Simulation summary

Task: estimate the DFT (PBEsol) result for ordered KTa₀.₅Nb₀.₅O₃ (space group Pm, #6) (-1.5% biaxial strain in the (001) plane).
Answer: computed smallest direct gap 2.575 eV

Task: estimate the r2SCAN meta-GGA result for Ge2 Sb2 Se5 (space group Cm, #8).
Answer: formation energy -0.2 eV/atom

Q: What does WC give for Cu2 Sc1 (space group P6/mmm, #191) (at 3 GPa)?
A: The density of states within about 0.2 eV of the Fermi level is 0.722 states/eV per atom and the mean Fermi velocity is 4.477 10⁵ m/s.

Task: estimate the MACE-MPA-0+D3(BJ) (machine-learned potential) result for BiSb3SeTe5 (space group R3m) (+2.25% shear strain between [100] and [010]).
Answer: energy relative to the unstrained cell 1.089 meV/atom and shear stress 0.497 GPa

Experiment gives Mg2Sn (Fm-3m) a volume of 25.80 Å³/atom (diffraction).
Q: What does r2SCAN+D3(BJ) give for cubic Mg₂Sn?
A: The volume is 25 Å³/atom.

Task: estimate the SevenNet-0 (machine-learned potential) result for GaIn3O6 (space group R3).
Answer: volume 12 Å³/atom

Task: estimate the PET-MAD-S 1.6 (machine-learned potential) result for Ba2ZrTiO6 (space group Pmm2) (+2% biaxial strain in the (001) plane).
Answer: volume 14 Å³/atom

Q: What does DFT (PBEsol) give for Cu1 O6 Zn5 (space group P3m1, #156) (+1.5% shear strain between [11-20] and [0001]) (remark: doubtful)?
A: The density of states within about 0.4 eV of the Fermi level is 0.244 states/eV per atom and the spin polarisation near the Fermi level is -23.40 %.

Task: estimate the GW (G₀W₀@PBE) result for half-Heusler ZrCoBi (+1.5% uniaxial strain along [110]).
Answer: computed smallest direct gap 1.782 eV

Q: What does DFT (PBEsol) give for ordered Cd₀.₂₅Zn₀.₇₅Se₀.₅Te₀.₅ (space group Pm, #6)?
A: The volume is 27 Å³/atom.

Q: What does PET-OMAD-S (machine-learned potential) give for O2 Sn1 (space group P4₂/nmc, #137) (remark: doubtful: the cell is unstable against strain in DFT)?
A: The elastic constant C11 is 252.8 GPa, the elastic constant C12 is 245.1 GPa, the elastic constant C13 is 74.80 GPa, the elastic constant C33 is 195.9 GPa and the elastic constant C44 is -18.47 GPa.

Q: What does DFT (PBEsol) give for La1 Nb1 S4 (space group I-4m2, #119)?
A: The density is 3.633 g/cm³, the mean distance to the nearest neighbour is 2.470 Å, the lattice constant a is 5.034 Å, the lattice constant c is 12.99 Å and the mean distance from the La site to its 6 nearest neighbours is 2.786 Å.

In the lab, In0.5Al0.5P (alloy, F-43m) shows a smallest direct gap of 2.61 eV (film, 6e+17 carriers per cm³, p-type cladding layer in laser structure, photoreflectance).
Task: estimate the SCAN result for CuPt-ordered In₀.₅Al₀.₅P (space group R3m, #160).
Answer: computed smallest direct gap 2.077 eV

Q: What does PBE0+D3(BJ)-ATM give for ordered Zr₀.₈Ti₀.₂O₂ (space group Immm, #71)?
A: The computed smallest direct gap is 4.226 eV.

Q: What does PET-OMat-S (machine-learned potential) give for Ag2 Cu3 Ni1 Sn2 (space group Pm, #6)?
A: The volume is 16 Å³/atom.

Q: What does DFT (PBE) give for Sc3InN4 (space group Pmmm) (remark: without LO-TO splitting)?
A: The highest zone-center phonon is 578 cm-1.

Q: What does HSE06@PBE give for an isolated sheet of Te2 W1?
A: The electron affinity is 3.2 eV.

Task: estimate the PET-OMAD-S (machine-learned potential) result for Hg1 In1 (space group R-3m, #166).
Answer: formation energy 0.0 eV/atom

Q: What does WC give for N3 Ta5 W1 (space group Cm, #8)?
A: The density of states within about 0.2 eV of the Fermi level is 0.459 states/eV per atom.

Task: estimate the DFT (PBEsol) result for Co3 Fe4 Ni1 (space group Cmmm, #65) (+1.5% uniaxial strain along [010]).
Answer: magnetic moment 2.1 μB/atom

Task: estimate the PW91 result for Pb1 S2 Se2 W1 (space group P3m1, #156).
Answer: density of states within about 0.2 eV of the Fermi level 0.596 states/eV per atom

Q: What does DFT (PBEsol) give for Al1 Ir1 Ru1 Ti1 (space group P4mm, #99) (+2% uniaxial strain along [110])?
A: The mean transverse strain is -0.478 %.

Task: estimate the DFT (PBE) result for Ta4MoWCo2 (space group P4/mmm) (+1.5% biaxial strain in the (110) plane).
Answer: volume 16 Å³/atom

Task: estimate the vdW-DF result for Cd1 Ni1 Te2 (space group R-3m, #166).
Answer: volume 26 Å³/atom

Q: What does MACE-MPA-0 (machine-learned potential) give for cristobalite-type BPO₄ (-1% uniaxial strain along [110])?
A: The energy relative to the unstrained cell is 0.333 meV/atom and the uniaxial stress, positive in tension is -0.945 GPa.

When Ti (P63/mmc) is measured, the volume is 17.66 Å³/atom (diffraction).
Task: estimate the spline MEAM (force field) result for Ti (space group P6/mmm, #191).
Answer: volume 17 Å³/atom

Q: What does MACE-MPA-0 (machine-learned potential) give for Cu1 Ti1 (space group Pmma, #51) (remark: doubtful: the cell is unstable against strain in DFT)?
A: The bulk modulus is 121 GPa.

Task: estimate the r2SCAN meta-GGA result for an isolated sheet of Ge1 S4 Sb2 (remark: doubtful).
Answer: ionization potential 5.1 eV

Q: What does SevenNet-l3i5 (machine-learned potential) give for ordered Ta₀.₂₅Nb₀.₇₅Co₂ (space group R3m, #160) (+1.6% uniaxial strain along [0001])?
A: The energy relative to the unstrained cell is 2.144 meV/atom and the uniaxial stress, positive in tension is 3.356 GPa.

Q: What does rev-vdW-DF2 give for Cl2 In1 P2 V1 (space group Pm, #6) (+0.5% biaxial strain in the (100) plane)?
A: The volume is 21 Å³/atom.

Q: What does HSE06 hybrid DFT give for Hf1 O6 Ru1 Sr2 (space group P4/mmm, #123)?
A: The largest spin moment on one atom is 0.606 μB.

Q: What does PET-OMat-S+D3(BJ) (machine-learned potential) give for ordered BiTe₀.₅Se₀.₅ (space group P3m1, #156) (remark: without LO-TO splitting)?
A: The highest zone-center phonon is 159 cm-1.